Formula  Space group  Case  experimental value  Functional  Remark  Result
YAgF4  P4/mmm  -  -  GGA-PBEsol  -  electron effective mass 0.55 m₀
trigonal S₅TeZr₃  P3m1, trigonal  under uniaxial strain of +3% in the [112̄0] direction  -  r2SCAN+D3(BJ)  -  mean atomic volume 24.4 Å3/atom
β-HNb  -  -  -  GGA-PBEsol  -  density of states within about 0.2 eV of the Fermi energy 0.280 states/eV per atom; average Fermi velocity 6.350 10⁵ m/s; intraband plasma frequency ωp (isotropic average) 5.843 eV; ρ × λ (directional average) 10.72 10⁻¹⁶ Ω m²
rhombohedral ordered K₂Se₀.₅Te₀.₅  R3̄m, rhombohedral  lattice fixed to that of Rb₄SeTe  -  DD-r2SCANH  -  calculated Eg (direct) 3.508 eV
trigonal Ag₂Se₂Sr  P3̄m1, trigonal  -  -  PET-MAD-S 1.6 (machine-learned potential)  -  elastic stiffness constant C44 10.39 GPa; Poisson's ratio (Voigt–Reuss–Hill average) 0.355; longitudinal wave speed cL in a polycrystal 3.417 km s⁻¹; polycrystalline transverse sound velocity 1.621 km s⁻¹; ΘD (elastic) 185.8 K
2H-S₂Ta  -  -  -  HSE06+D3(BJ)  -  calculated VBM–CBM gap 0.00 eV
trigonal ordered Mg₀.₁₂₅Cd₀.₈₇₅S₀.₁₂₅Se₀.₈₇₅  P3m1, trigonal  -  -  LDA  -  electron effective mass 0.07 m₀
tetragonal RhSiSr  P4/nmm, tetragonal  -  -  GGA-PBEsol  -  bulk elastic modulus 40 GPa
triclinic ordered Cs₀.₂₅K₀.₇₅HO  P1, triclinic  -  -  GGA-PBEsol  doubtful: it relaxed to a cell whose proportions differ from the given one's by over 8%  directional harmonic mean hole mass ⟨1/mh*⟩⁻¹ 2.590 m₀; shear modulus (VRH average) 11.58 GPa; aggregate Young's modulus Y (VRH) 30.30 GPa; highest Gamma-point phonon wavenumber of the calculated cell 3323 1/cm; ΔE_mix vs. Cmc21 KHO and Cmc21 CsHO 18.79 meV per atom; Poisson's ratio (Voigt–Reuss–Hill average) 0.308
tetragonal Cu₂GeMgTe₄  I4̄2m, tetragonal  -  -  PET-OMAD-S (machine-learned potential)  -  shear modulus (VRH average) 17.58 GPa; aggregate Young's modulus Y (VRH) 47.09 GPa; elastic stiffness constant C11 64.20 GPa; elastic stiffness constant C12 42.99 GPa; elastic stiffness constant C13 41.11 GPa; elastic stiffness constant C33 61.32 GPa
orthorhombic B₂HfNb  Amm2, orthorhombic  -  -  r²SCAN  -  electron-phonon resistivity at 300 K 14.0 micro-ohm cm
hexagonal Br₆Ra₂Sr  P6̄2m, hexagonal  -  -  HSE06  -  calculated Eg (direct) 4.762 eV
tetragonal Co₅Ni  P4/mmm, tetragonal  -  -  PBEsol+SOC  -  density of states within about 0.2 eV of the Fermi energy 1.079 states/eV per atom; highest spin magnetic moment among all atomic sites 1.627 μ_B; maximum on-site orbital magnetic moment (absolute value) 0.073 μ_B
Sr3Fe2PbO9  P-3m1  -  -  HSE12s  -  total magnetic moment per atom 0.53 μ_B/atom
tetragonal ordered NaAl₀.₅Ga₀.₅Te₂  I4̄2m, tetragonal  -  -  GGA-PBEsol  -  bulk elastic modulus 26 GPa
orthorhombic LuN₂OTa  Ima2, orthorhombic  -  -  r²SCAN  -  electron effective mass 0.48 m₀
monoclinic Ba₂S₂Se₂Si  P2₁/m, monoclinic  -  -  r²SCAN  -  mean clamped-ion dielectric constant 4.705; long-wavelength index of refraction (isotropic average) 2.169
monoclinic ordered Ba₀.₅Sr₁.₅Pd₂Ag  C2, monoclinic  -  -  GGA-PBEsol  -  density of states within about 0.4 eV of the Fermi energy 0.390 states/eV per atom; shear modulus (VRH average) 22.87 GPa; aggregate Young's modulus Y (VRH) 60.93 GPa; highest Gamma-point phonon wavenumber of the calculated cell 165.6 1/cm; ΔE_mix vs. Immm Sr₂Pd₂Ag and Immm Ba₂Pd₂Ag 2.259 meV per atom; Poisson's ratio (Voigt–Reuss–Hill average) 0.332
tetragonal K₂ORb₄Te₂  I4/mmm, tetragonal  -  -  GGA-PBEsol  -  mean clamped-ion dielectric constant 4.389; long-wavelength index of refraction (isotropic average) 2.095
tetragonal AgAuMgY  I4/mmm, tetragonal  -  -  PET-OMAD-S (machine-learned potential)  -  mean atomic volume 20.1 Å3/atom
rhombohedral Br₆CaPb₂  R3̄m, rhombohedral  -  -  r2SCAN+rVV10  -  lattice constant a 4.336 Å; c 56.61 Å; calculated density 5.048 g/cm3; mean nearest-neighbour (NN) spacing 2.995 Å
monoclinic Ag₂O₄SiZn  Pc, monoclinic  -  volume 12.98 Å³/atom (diffraction)  HSE06  -  mean atomic volume 13.2 Å3/atom
AlBN2  R3m  at 6 GPa  -  B1WC  -  calculated Eg (direct) 5.288 eV
LaCuGe3  I4mm  -  -  r²SCAN  -  basal-plane ρe-ph at 300 K 15.53 micro-ohm cm; e-ph resistivity at 300 K (I ∥ c) 88.75 micro-ohm cm; electron-phonon coupling constant λ 0.587; conduction-electron mean free path at 300 K 6.601 nm
rhombohedral ordered CaTe₀.₂₅Se₀.₇₅  R3̄m, rhombohedral  -  -  AM05  -  directional harmonic mean hole mass ⟨1/mh*⟩⁻¹ 0.445 m₀
rhombohedral AsI₆InNa₂  R3, rhombohedral  -  -  DD-PBE0  -  calculated VBM–CBM gap 1.77 eV
tetragonal LaMnSi₃  I4mm, tetragonal  -  -  r²SCAN  -  lowest zone-center optical phonon frequency (negative if imaginary) 138.2 1/cm
rhombohedral Hg₄Se₂Te₅Zn₃  R3m, rhombohedral  -  -  PET-OMat-S (machine-learned potential)  -  formation energy -0.29 eV atom⁻¹
tetragonal BeSe₂Zn  I4̄2d, tetragonal  -  -  DD-r2SCANH  -  calculated Eg (direct) 3.984 eV
ZnScSe2  R-3m  -  -  GGA-PBEsol  -  bulk resistivity × MFP, basal plane 27.03 10⁻¹⁶ Ω m²; ρλ along the c-axis 13.32 10⁻¹⁶ Ω m²
rhombohedral Al₂InNi₃  R3̄m, rhombohedral  -  -  GGA-PBEsol  -  formation energy -0.13 eV atom⁻¹
monoclinic Ti₄W  C2/m, monoclinic  -  -  GGA-PBEsol  without LO-TO splitting  highest Γ-point phonon frequency 228 1/cm